r²SCAN run on titanium orthosilicate (F-43m, #216) finished: shear modulus (Hill average) = 27.72 GPa, Young's modulus (Hill average) = 77.29 GPa, Poisson's ratio (Hill average) = 0.394, longitudinal speed of sound in a polycrystal = 9.152 km/s, transverse speed of sound in a polycrystal = 3.827 km/s
Stillinger-Weber (force field) run on 4H-ZnS (P63mc) finished: volume = 20 Å³ per atom [experimental value: volume 19.81 Å³/atom (4-layer polytype, diffraction)]
GGA-PBEsol run on BaPbZrSnO6 (Pmmm, #47) finished: calculated smallest direct gap = 3.224 eV
r²SCAN run on SnSSe (C2, #5), C2 order finished: density = 4.132 g/cm³, mean distance to the nearest neighbour = 2.457 Å, lattice constant a = 8.508 Å, lattice constant b = 10.21 Å, lattice constant c = 8.503 Å, β of the conventional cell = 90.03 °
HSE06@PBE run on cadmium metastannate (Pnma, #62) finished: calculated smallest direct gap = 2.459 eV [experimental value: band gap 3.0 eV (powder)]
LDA run on hcp Mg (P63/mmc) (remark: doubtful) finished: density of states within about 0.2 eV of the Fermi level = 0.368 states/eV per atom
r²SCAN run on niobium pentoxide (Pbam, #55), +0.75% biaxial strain in the (001) plane finished: energy relative to the unstrained cell = 0.636 meV/atom, mean in-plane stress, positive in tension = 0.807 GPa
GGA-PBEsol run on ordered Hf0.5Zr0.5C (R-3m, #166) finished: volume = 12 Å³ per atom
GGA-PBE run on Rb2Sn2Cl3I3 (Pmmm) finished: volume = 42 Å³ per atom
SevenNet-l3i5 (machine-learned potential) run on KSn4P3O12 (R3c), -1.2% biaxial strain in the (0001) plane (remark: doubtful: this method may have relaxed the cell to another structure than the given one) finished: energy relative to the unstrained cell = 0.492 meV/atom, mean in-plane stress, positive in tension = -0.352 GPa
AM05 run on NaGa4 (I4/mmm), +1% uniaxial strain along [001] finished: lowest optical phonon at the zone centre (negative if imaginary) = 56.12 cm⁻¹
WC run on ordered CuIn0.5Ga0.5O2 (P-3m1, #164) finished: energy of formation = -1.3 eV per atom
GW (G0W0@PBE) run on B1 lithium chloride finished: calculated band gap = 9.0 eV [experimental value: band gap 9.4 eV]
PBE+U run on CrVO3 (R3c, #161) finished: energy of formation = -2.4 eV per atom
PET-OMat-S (machine-learned potential) run on GeSi3C3Sn (Pm, #6), -2.4% biaxial strain in the (010) plane, other dimensions held finished: energy relative to the unstrained cell = 18.15 meV/atom, mean in-plane stress, positive in tension = -9.072 GPa
MACE-MPA-0 (machine-learned potential) run on V2Al (P42/mnm) finished: energy of formation = -0.2 eV per atom